DFT results

tetragonal CeC2 | BEEF-vdW | heat of formation: -0.2 eV atom⁻¹; vs measured: formation enthalpy = -76.21 kJ/mol (298 K, direct synthesis calorimetry)
cubic BAs | PBE+D3 | heat of formation: 0.0 eV atom⁻¹
monoclinic TeCl4 (space group No. 15) | LDA | heat of formation: -0.8 eV atom⁻¹; vs measured: formation enthalpy = -326.4 kJ/mol (298 K)
HoFeO3 perovskite | B3LYP | heat of formation: -2.9 eV atom⁻¹; vs measured: formation enthalpy = -1389 kJ/mol (compiled experimental thermochemistry)
tetragonal Cr5B3 (space group No. 140) | BLYP | heat of formation: -0.3 eV atom⁻¹; vs measured: formation enthalpy = -248.9 kJ/mol (tetragonal, 298 K)
B1 LaSe | LAK | heat of formation: -2.1 eV atom⁻¹; vs measured: formation enthalpy = -398.5 kJ/mol, or -2.065 eV/atom (298.15 K, derived from measured atomisation enthalpy, Knudsen effusion mass spectrometry)
tetragonal RuIn3 (space group No. 136) | BEEF-vdW | heat of formation: -0.1 eV atom⁻¹
Li2B4O7 (space group I41cd) | MS2 | heat of formation: -2.5 eV atom⁻¹; vs measured: formation enthalpy = -3374.4 kJ/mol (tetragonal, 298 K)
orthorhombic Re3B (space group No. 63) | PBE | heat of formation: -0.2 eV atom⁻¹
NiAs-type PtPb | optB88-vdW | heat of formation: -0.2 eV atom⁻¹; vs measured: formation enthalpy = -69.39 kJ/mol (high-temperature direct synthesis calorimetry)
alpha-BeSO4 | PBE+D3 | heat of formation: -1.8 eV atom⁻¹; vs measured: formation enthalpy = -288.05 kcal/mol (α, 298 K)
cubic YbB6 (space group No. 221) | PBE | heat of formation: -0.4 eV atom⁻¹
hexagonal CeCo3B2 (space group No. 191) | r²SCAN0 | heat of formation: -0.3 eV atom⁻¹
ZrS3 (space group P21/m) | r²SCAN+D4 | heat of formation: -1.4 eV atom⁻¹; vs measured: formation enthalpy = -619.8 kJ/mol (powder, assessed value from Chemical Thermodynamics of Zirconium)
hexagonal Lu5Sn3 (space group No. 193) | r²SCANh | heat of formation: -0.8 eV atom⁻¹
α-NaFeO2-type KBiSe2 | r²SCANh | heat of formation: -0.9 eV atom⁻¹
yttrium aluminum garnet (Y3Al5O12) | r2SCAN | heat of formation: -3.6 eV atom⁻¹; vs measured: formation enthalpy = -7177 kJ/mol (298 K, calorimetry)
MnGeO3 (space group Pbca) | optB88-vdW | heat of formation: -1.7 eV atom⁻¹
Be2(BO3)(OH) (space group Pbca) | r2SCAN | heat of formation: -2.5 eV atom⁻¹
cubic ThRh3 (space group No. 221) | optB86b-vdW | heat of formation: -0.7 eV atom⁻¹; vs measured: formation enthalpy = -321.7 kJ/mol (cubic, 298 K)
2H-ZnS | HSE06 | heat of formation: -1.0 eV atom⁻¹; vs measured: ZnS (zinc blende, F-43m): formation enthalpy = -49.2 kcal/mol, or -1.07 eV/atom (298 K)
tolbachite (CuCl2) | LDA | heat of formation: -0.7 eV atom⁻¹; vs measured: formation enthalpy = -220.1 kJ/mol (298 K)
La3Si2 (space group P4/mbm) | r²SCANh | heat of formation: -0.7 eV atom⁻¹
B32 LiAl | revPBE | heat of formation: -0.2 eV atom⁻¹; vs measured: formation enthalpy = -48.1 kJ/mol, or -0.249 eV/atom (298 K)